Calculated properties

crystal  space group  case  method  remark  result  lab value
LiPbBr3  Pnma  -  DFT-HSE06  -  calculated least direct gap 4.03 eV  -
Sc2CoRh  Fm-3m  -  DFT-r2SCAN  -  volume 16.1 Å³/atom  -
Cs5BiCrO3  Cmcm  -  DFT-r2SCAN  -  density 4.26 g/cm³; cohesive energy 3.12 eV/atom  -
CaBe2O3  Cmc2_1  -  r²SCAN0  -  net moment 0.00 μB/atom  -
NbNiAs2  Pnma  without spin polarization  DFT-r2SCAN  -  volume 15.4 Å³/atom  NbNiAs2 (Pnma): volume 15.42 Å³/atom (diffraction)
CaAlBO4  I-4  -  DFT-PBE  -  net moment 0.00 μB/atom  -
Li9Mn4Ge3O16  R3  -  DFT-r2SCAN  -  energy of formation -2.09 eV/atom  -
lead fluoroberyllate (PbBeF4)  Cmcm  -  HSE06+D3  -  volume 14.4 Å³/atom  PbBeF4 (Pnma): volume 12.91 Å³/atom (diffraction)
CsTl3F4  R3m  -  DFT-HSE06  -  calculated band gap 3.68 eV  -
chromium(III) oxychloride (CrOCl)  Pmmn  -  r²SCAN+rVV10  -  energy of formation -2.06 eV/atom  formation enthalpy -566.47 kJ/mol, or -1.957 eV/atom (298 K)
Au2BeZn2  P-6m2  -  DFT-PBE  -  calculated band gap 0.00 eV  -
HgBrF  Pnma  -  DFT-r2SCAN  -  net moment 0.00 μB/atom  -
CsLi3Te2  P-3m1  -  DFT-HSE06  -  calculated band gap 3.19 eV  -
CsVH3  Ama2  -  r²SCAN+rVV10  -  spin polarisation of a current along its best direction 0.0 %; largest altermagnetic splitting 0.00 eV; mean altermagnetic splitting 0.000 eV; lead of the best altermagnetic order over the best other -82.9 meV per magnetic atom  -
Cs2CoH5  Fmm2  -  DFT-r2SCAN  -  volume 21.6 Å³/atom  -
SrFeTeO6  C2  -  r²SCAN+U  the magnetic order is undecided  net moment 0.44 μB/atom  -